Calculations on BrClMg (P2<sub>1</sub>/c) with HSE06+D3 yield a volume of 23.6 Å³ per atom.

Calculations on orthorhombic ZnSnN2 (Pna21) with r²SCAN yield a volume of 13.5 Å³ per atom.

Calculations on Ga<sub>3</sub>PdPt<sub>4</sub> (Pbam) with GGA-PBE yield a volume of 15.2 Å³ per atom.

Calculations on GaTa4Te4Se4 (F-43m) with GGA-PBE yield a volume of 25.7 Å³ per atom. Measurements on it find a volume of 24.51 Å³/atom (295 K, diffraction).

Calculations on Ba<sub>2</sub>Bi<sub>4</sub>Cd<sub>2</sub>Na (Cmce) with r2SCAN+rVV10 yield a volume of 32.1 Å³ per atom.

With GGA-PBE, we obtain for OSZr (P6<sub>3</sub>mc) a volume of 19.4 Å³ per atom. When OSZr (P213) is measured, the volume is 15.40 Å³/atom (diffraction).

With r²SCAN, we obtain for LuRuO4 (C2/c) a volume of 11.5 Å³ per atom.

Calculations on F<sub>9</sub>Fr<sub>9</sub>Mn<sub>2</sub>O<sub>2</sub> (Imm2) with r2SCAN+U yield a volume of 24.0 Å³ per atom.

Calculations on TiMo2C3 (P63/mmc) with r²SCAN yield a volume of 10.2 Å³ per atom.

With r²SCAN, we obtain for CoCrInS<sub>4</sub> (Imma) a volume of 19.2 Å³ per atom.

With r2SCAN+rVV10, we obtain for Cr<sub>2</sub>HRbTe<sub>2</sub> (P4/mmm) a volume of 23.2 Å³ per atom.

With r²SCAN, we obtain for NaNpO<sub>3</sub> (Im-3) a volume of 14.1 Å³ per atom.